BaMnFeF7 (C2/c): theory against experiment

Volume. Measurements give 13.60 Å³/atom (295 K, diffraction). Calculations give 13.51 Å³/atom with r2SCAN+U.